Simulation summary

| Formula | Symmetry | Case | experimental value | Method | Calculated band gap [eV] |
|---|---|---|---|---|---|
| Ge3C | C2/m | +1% biaxial strain in the (010) plane | - | DFT-LDA | 0.00 |
| PtIr₂Al₆ | Pmmm | (001) in-plane biaxial strain of +1%, no out-of-plane cell relaxation | - | r2SCAN meta-GGA | 0.00 |
| Na₄GeCS₆ | Cm | - | - | RPBE | 1.27 |
| Cs₃TaNb₂O₉ | Cm | at the lattice parameters of Rb₃TaNb₂O₉ | - | DFT-LDA | 2.14 |
| Mn3Cd3O8 | C2/m | +1.5% uniaxial strain along [010] | - | DFT-LDA | 0.00 |
| lead(II) bromide (PbBr₂) | R3̄m | - | PbBr2 (Pnma): band gap 4.1 eV (8 K, two-photon excitation spectroscopy) | HSE06 hybrid DFT | 3.37 |
| wurtzite ZnSe | P63mc | - | band gap 2.83 eV (wurtzite, 300 K) | PBE0@PBE | 2.87 |
| ruthenium tetroxide (RuO₄) | P4̄3n | (111) in-plane biaxial strain of -1.2% | - | r2SCAN+D3(BJ) | 2.56 |
| theta-aluminum oxide | - | (001) in-plane biaxial strain of -4.5%, no out-of-plane cell relaxation | unstrained Al2O3 (θ, C2/m): band gap 7.4 eV | r2SCAN meta-GGA | 6.39 |
| SnSi5 | P3m1 | - | - | HSE06@PBE | 0.59 |
| Pb₂BiNbO₆ | Amm2 | at the lattice parameters of Ba₂BiNbO₆ | - | r2SCAN+rVV10 | 1.66 |
| tantala (Ta₂O₅) | I4/mmm | - | Ta2O5 (phase not stated): band gap 4.2 eV (300 K) | HSE06@PBE | 3.44 |
| InGaPSb | Pmm2 | (001) in-plane biaxial strain of +2% | - | PBE+D3(BJ) | 0.00 |
| AlB3N4 | Imm2 | at 6 GPa | - | HSE06@PBE | 3.24 |
| wurtzite gallium phosphide | - | - | GaP (wurtzite, P63mc): band gap 2.13 eV (nanostructure, 4 K) | HSE06@PBE | 2.03 |
| KScO₂ | R3̄m | +1.5% [11̄00] uniaxial strain | - | DFT (PBEsol) | 3.54 |